Simulation summary

formula & symmetry & method & result & observed \\
\hline
Ag5SiTe6 & C2/m & r2SCAN+rVV10 & mean energy of the filled tellurium 5p states measured from the Fermi level -3.03 eV & - \\
TlNpSnBr6 & P-31c & r2SCAN+rVV10 & density of states effective mass for electrons 14 mₑ; effective density of states at the conduction band edge at 300 K 1.3e+21 cm⁻³; energy distance to the next-lowest conduction band with the same spin orientation 0.00 eV; energy separation to the opposite-spin conduction band minimum 0.62 eV; valence band DOS mass 13 mₑ; effective density of states at the valence band edge at 300 K 1.2e+21 cm⁻³ & - \\
YSc4Hf & Amm2 & r²SCAN & computed Eg 0.00 eV & - \\
Sr2YZn4Si4 & Immm & r²SCAN & ⟨ε2^inter⟩ (800–2500 nm) 14 & - \\
LaCo8P5 & Pmmn & r²SCAN & volume 12.2 Å³/atom & volume = 12.60 Å³/atom (diffraction) \\
ScTiGa2 & P4/mmm & r²SCAN & plasma frequency ωp 4.13 eV; rms electron group velocity at EF 5.82 ×10⁵ m/s; ρ·λ 18.3 ×10⁻¹⁶ Ω m²; min. plasma freq. 2.65 eV; ħω_p (max) 4.69 eV; figure of merit ρλ along the optimal transport axis 14.6 ×10⁻¹⁶ Ω m² & - \\
Sn2TaNbTe4 & P-6m2 & r2SCAN+rVV10 & enthalpy of formation -0.28 eV/atom & - \\
SrGa4Al3 & P4/mmm & r²SCAN & bulk modulus 60 GPa & - \\
CaMg2AgIn4 & R-3m & r²SCAN & ε″ (interband, 0.5 eV) 149; ε″ (interband, 0.75 eV) 105; ε″ (interband, 1 eV) 55; ε″ (interband, 1.25 eV) 34; ε″ (interband, 1.5 eV) 22; ε″ (interband, 2 eV) 14 & - \\
V3PtB4 & Pmmm & r²SCAN & enthalpy of formation -0.74 eV/atom & - \\
RbRu(NH3)6(ClO4)2Cl2 & R-3 & r2SCAN+rVV10 & volume 10.2 Å³/atom & - \\
Ca2Au4Al3 & Cmce & r²SCAN & plasma frequency ωp 4.22 eV; rms electron group velocity at EF 6.02 ×10⁵ m/s; ρ·λ 17.8 ×10⁻¹⁶ Ω m²; min. plasma freq. 3.78 eV; ħω_p (max) 4.48 eV; figure of merit ρλ along the optimal transport axis 16.4 ×10⁻¹⁶ Ω m² & - \\
Cu2Co(AsO4)2 & P-1 & r2SCAN+U & CB effective mass me* at 6° from the a* direction 4.5 mₑ; electron effective mass along a direction 9° from [011] 18 mₑ; electron effective mass along a direction 18° from [01−1] 35 mₑ & - \\
Ca2Mg5As3N2 & I4/mmm & r²SCAN & CIE L* 50; CIELAB a* -2; CIELAB b* -13; CIELAB chroma C* 13 & - \\
KNpO4 & P21/c & r²SCAN & electric field gradient Vzz at K 2.50 ×10²¹ V/m²; η of the EFG at K 0.77; magnitude of e²qQ/h at the K site 3.65 MHz; highest zero-field quadrupole resonance frequency of the K nuclei 2.00 MHz; electric field gradient Vzz at Np 86.4 ×10²¹ V/m²; η of the EFG at Np 0.37 & - \\
LiNbCoAl & F-43m & r²SCAN & B/G ratio 1.52; longitudinal acoustic velocity 6.99 km s⁻¹; speed of sound (transverse waves) 4.14 km s⁻¹; vm 4.58 km s⁻¹; Debye characteristic temperature 581 K; amorphous limit of the lattice thermal conductivity 1.5 W/(m·K) & - \\